{"formula": "B20 osmium monosilicide", "xc": "PBEsol", "hole mass (harmonic mean over directions) [m_e]": 1.847, "shear modulus (Hill average) [GPa]": 83.76, "Young's modulus (Hill average) [GPa]": 224.4, "elastic constant C11 [GPa]": 274.8, "elastic constant C12 [GPa]": 212.8}
{"formula": "delta-Al3Ni2", "case": "+3% uniaxial strain parallel to [0001]", "xc": "EAM (force field)", "volume [Å³/atom]": 15.9}
{"formula": "TaMoC2", "sg": "No. 164", "xc": "PBEsol", "formation energy [eV/atom]": -0.12}
{"formula": "Cs2ICl", "sg": "P4/mmm", "xc": "PBEsol", "density [g/cm³]": 4.390, "mean distance to the nearest neighbour [Å]": 3.747, "mean distance from Cl to its 8 nearest neighbours [Å]": 3.747, "mean distance from I to its 8 nearest neighbours [Å]": 3.747}
{"formula": "Ta3VC4", "sg": "Cmmm", "xc": "r²SCAN", "elastic Debye temperature [K]": 639.5}
{"formula": "Hf2VTiN4", "sg": "I4/mmm", "xc": "PBEsol", "remark": "not the ground state; without LO-TO splitting", "highest zone-center phonon [cm-1]": 642}
{"formula": "Al4P3As", "sg": "P-4m2", "xc": "r²SCAN", "hole mass (harmonic mean over directions) [m_e]": 0.341}
{"formula": "ordered Ga0.5Al0.5N", "sg": "No. 166", "xc": "PBEsol", "elastic constant C33 [GPa]": 588.4, "elastic constant C44 [GPa]": 146.1, "Poisson's ratio (Hill average)": 0.211, "longitudinal speed of sound in a polycrystal [km/s]": 9.103, "transverse speed of sound in a polycrystal [km/s]": 5.511, "elastic Debye temperature [K]": 876.7}
{"formula": "GaAlSb2", "sg": "P-4m2", "xc": "PBEsol", "remark": "without LO-TO splitting", "highest zone-center phonon [cm-1]": 325}
{"formula": "strontium disilicide", "sg": "No. 164", "xc": "PBE", "density of states within about 0.2 eV of the Fermi level [states/eV per atom]": 0.204, "mean Fermi velocity [10⁵ m/s]": 6.198, "Drude plasma energy (mean over directions) [eV]": 3.058, "Drude plasma energy (in the basal plane) [eV]": 3.286, "Drude plasma energy (along c) [eV]": 2.540, "resistivity times mean free path, ρλ (mean over directions) [10⁻¹⁶ Ω m²]": 35.79}
{"formula": "wurtzite zinc sulphide", "case": "pressure: 8 GPa", "xc": "PBEsol", "bulk modulus [GPa]": 113, "measured": "ZnS (P63mc) at ambient pressure: bulk modulus = 80 GPa (energy-dispersive x-ray diffraction in a diamond anvil cell)"}
{"formula": "ordered Ta0.5Nb0.5Ru", "sg": "No. 123", "xc": "PBEsol", "density of states within about 0.2 eV of the Fermi level [states/eV per atom]": 0.874, "mean Fermi velocity [10⁵ m/s]": 3.960, "shear modulus (Hill average) [GPa]": 88.34, "Young's modulus (Hill average) [GPa]": 237.6, "elastic constant C11 [GPa]": 422.9, "elastic constant C12 [GPa]": 151.4}